Calculations on Bi3SbTe6 in Cm with PET-MAD-S 1.6+D3(BJ) (machine-learned potential) yield a V/N of 34.5 A^3/atom.

With SevenNet-0+D3(BJ) (machine-learned potential), we obtain for ferroelectric orthorhombic zirconium dioxide a V/N of 11.6 A^3/atom. When ZrO2 (Pca21) is measured, the volume is 11.28 Å³/atom (diffraction).

Calculations on Mg2SnGeO6 in R3 with r²SCAN yield a V/N of 10.4 A^3/atom.

With MEAM (force field), we obtain for alpha-chromium a V/N of 12.0 A^3/atom. Experiment gives it a volume of 11.99 Å³/atom (diffraction).

With PBEsol, we obtain for ordered In0.75Ga0.25P in R3m a V/N of 24.1 A^3/atom.

With PBEsol, we obtain for Na3Li3ZnGa2 in Cm a V/N of 21.8 A^3/atom.

Calculations on KSi3P3 in Pnma with PET-OMAD-S (machine-learned potential) yield a V/N of 22.5 A^3/atom.

With PET-OMAD-S (machine-learned potential), we obtain for BaSrTi2O6 in R3m a V/N of 12.3 A^3/atom.